Computed values

Formula & Symmetry & Case & Functional & Remark & Result & measured \\
\hline
monoclinic indium orthovanadate & #12 & niobium atom occupying an indium lattice site (Nb_In) (site 1 of 2), Nb doping level: 25% & HISS & - & computed widest gap near the Fermi level 3.369 eV; computed gap between filled and empty levels 3.369 eV; net spin moment of the cell 2 μB; largest spin moment on one atom 0.743 μB & - \\
monoclinic SrBaGeO4 & #11 & - & HSE06 hybrid DFT & - & computed widest gap near the Fermi level 5.451 eV; computed gap between filled and empty levels 5.451 eV & - \\
tetragonal InScN2 & #99 & - & DD-RSH-CAM & - & computed widest gap near the Fermi level 1.698 eV; computed gap between filled and empty levels 1.698 eV & - \\
anatase TiO2 & I41/amd & Bi substituting for Ti, 1 in 10 & DFT (PBEsol) & - & computed widest gap near the Fermi level 1.237 eV; computed gap between filled and empty levels 0.091 eV & undoped TiO2 (anatase, I41/amd): band gap = 3.2 eV (bulk value) \\
trigonal CsC & #157 & neutral native carbon interstitial (C_i), 36-site supercell & DFT-LDA & - & computed widest gap near the Fermi level 1.468 eV; computed gap between filled and empty levels 1.468 eV & - \\
antifluorite Mg2Ge & Fm-3m & Nb substituting for Mg, 1 in 32 & HSE06 hybrid DFT & doubtful: the moment doesn't fit the electron count, so bands are partly filled on this k-mesh & computed widest gap near the Fermi level 0.230 eV; computed gap between filled and empty levels 0.000 eV; net spin moment of the cell 2.25 μB; largest spin moment on one atom 1.283 μB & undoped Mg2Ge (Fm-3m): band gap = 0.57 eV \\
Sr4GeS5 & I4 & - & GW (G₀W₀@r2SCAN) & doubtful: the cell's symmetry or starting geometry may have kept it from a lower structure & computed widest gap near the Fermi level 3.605 eV; computed gap between filled and empty levels 3.605 eV & - \\
MgZn5S5Se & P3m1 & Bi substituting for Se, 1 in 4 & HSE06 hybrid DFT & doubtful & computed widest gap near the Fermi level 0.941 eV & - \\
cubic Pb2K2O3 & #199 & neutral native oxygen interstitial (O_i), 28-site supercell & B1WC & - & computed widest gap near the Fermi level 1.599 eV; computed gap between filled and empty levels 1.599 eV & - \\
tetragonal Cs2GeI4 & #139 & neutral iodine on the germanium site (I_Ge), 35-site supercell & r2SCANh & - & computed widest gap near the Fermi level 1.800 eV; largest spin moment on one atom 0.893 μB & - \\
Cs$_2$RbAlCl$_6$ & Fm$\bar{3}$m & potassium atom occupying a rubidium lattice site, 1/4 substitution & revPBE0 & - & computed widest gap near the Fermi level 6.710 eV; computed gap between filled and empty levels 6.710 eV & - \\
rhombohedral AlGa2In3N6 & #146 & oxygen atom occupying a nitrogen lattice site (O_N) (site 1 of 4), O doping level: 16.7% & HSE06 hybrid DFT & - & computed widest gap near the Fermi level 1.304 eV; computed gap between filled and empty levels 0.000 eV & - \\
tetragonal AlN (aluminium nitride) & #136 & indium atom occupying an aluminum lattice site (In_Al), 1 in every 32 substituted & evGW@r2SCAN & - & computed widest gap near the Fermi level 5.743 eV; computed gap between filled and empty levels 5.743 eV & undoped AlN (hexagonal, P63mc): band gap = 6.0 eV \\
monoclinic Ga2B5N6As & #8 & neutral nitrogen vacancy defect (Vac_N) (site 4 of 6), 42-site supercell & HSE06 hybrid DFT & - & computed widest gap near the Fermi level 1.673 eV; computed gap between filled and empty levels 0.000 eV & - \\
monoclinic AgSeF5 & #9 & - & HSE06 hybrid DFT & - & computed widest gap near the Fermi level 5.227 eV; computed gap between filled and empty levels 5.227 eV & - \\
monoclinic AgKCsSb & #11 & neutral antimony vacancy defect (Vac_Sb), 32-site supercell & CAM-B3LYP & doubtful & computed widest gap near the Fermi level 2.142 eV; computed gap between filled and empty levels 2.142 eV; net spin moment of the cell 1 μB & - \\
tetragonal Sr2SnO4 (distrontium stannate) & #138 & selenium atom occupying a tin lattice site (Se_Sn), 1 in every 4 substituted & DFT-LDA & - & computed widest gap near the Fermi level 1.733 eV; computed gap between filled and empty levels 1.733 eV & undoped Sr2SnO4 (Cmce): optical gap = 4.6 eV (roughly, at an unstated temperature, by optical absorption) \\
tetragonal MnRb2Cl5Br & #107 & neutral manganese vacancy defect (Vac_Mn), 36-site supercell & HSE06 hybrid DFT & - & computed widest gap near the Fermi level 1.002 eV; computed gap between filled and empty levels 1.002 eV; net spin moment of the cell 9 μB; largest spin moment on one atom 3.390 μB & - \\
tetragonal MnCu2GeS4 & #121 & mercury atom occupying a copper lattice site (Hg_Cu), 1 in every 8 substituted & sX-LDA & doubtful: the moment doesn't fit the electron count, so bands are partly filled on this k-mesh & computed widest gap near the Fermi level 1.486 eV; computed gap between filled and empty levels 0.000 eV; net spin moment of the cell 19.5 μB; largest spin moment on one atom 4.638 μB & undoped MnCu2GeS4 (Pmn21): band gap = 2.21 eV \\
monoclinic Sr4GeTeI2 & #10 & - & TPSSh & - & computed widest gap near the Fermi level 0.635 eV; computed gap between filled and empty levels 0.635 eV & - \\
Sn8GeSi7 & P-4 & - & HSE06 hybrid DFT & - & computed widest gap near the Fermi level 0.639 eV; computed gap between filled and empty levels 0.639 eV & - \\
tetragonal KMgCl3 (potassium magnesium trichloride) & #127 & neutral chlorine vacancy defect (Vac_Cl) (4-fold site), 40-site supercell & RS-DDH & - & computed widest gap near the Fermi level 4.458 eV; computed gap between filled and empty levels 2.552 eV; net spin moment of the cell 1 μB; largest spin moment on one atom 0.060 μB & - \\
GaAl7As8 & Amm2 & Si substituting for Al (site 4 of 4), 1 in 21 & r2SCAN meta-GGA & - & computed widest gap near the Fermi level 1.733 eV; computed gap between filled and empty levels 0.000 eV & - \\
monoclinic SiS2 (silicon(IV) sulfide) & #14 & - & rVV10 & - & computed widest gap near the Fermi level 2.898 eV; computed gap between filled and empty levels 2.898 eV & - \\
tetragonal AlGa2InAs4 & #121 & antimony atom occupying an arsenic lattice site (Sb_As), 1 in every 16 substituted & DFT-LDA & - & computed widest gap near the Fermi level 0.377 eV; computed gap between filled and empty levels 0.377 eV & - \\
orthorhombic IOF3 (iodine oxide trifluoride) & #19 & tin atom occupying an iodine lattice site (Sn_I), Sn doping level: 25% & rVV10 & - & computed widest gap near the Fermi level 2.204 eV; computed gap between filled and empty levels 0.253 eV & - \\
rhombohedral Ga2In2ScN5 & #160 & cadmium atom occupying a gallium lattice site (Cd_Ga) (site 1 of 2), 1 in every 6 substituted & HSE06 hybrid DFT & - & computed widest gap near the Fermi level 0.947 eV; computed gap between filled and empty levels 0.258 eV; net spin moment of the cell 1 μB; largest spin moment on one atom 0.447 μB & - \\
orthorhombic AgYBaSSe2 & #63 & bismuth atom occupying a selenium lattice site (Bi_Se), 1 in every 12 substituted & HSE06 hybrid DFT & doubtful & computed widest gap near the Fermi level 0.922 eV & - \\
Ge2As2Te5 & P-3m1 & - & DFT-LDA & - & computed widest gap near the Fermi level 0.256 eV; computed gap between filled and empty levels 0.256 eV & - \\
HfP2S6 & Fdd2 & - & optB88-vdW & - & computed widest gap near the Fermi level 2.346 eV; computed gap between filled and empty levels 2.346 eV & - \\
tetragonal K3H2F & #139 & neutral hydrogen vacancy defect (Vac_H), 30-site supercell & r2SCAN meta-GGA & - & computed widest gap near the Fermi level 2.519 eV; computed gap between filled and empty levels 1.071 eV & - \\
CdZnTe2 & P1 & - & TM & - & computed widest gap near the Fermi level 1.121 eV; computed gap between filled and empty levels 1.121 eV & - \\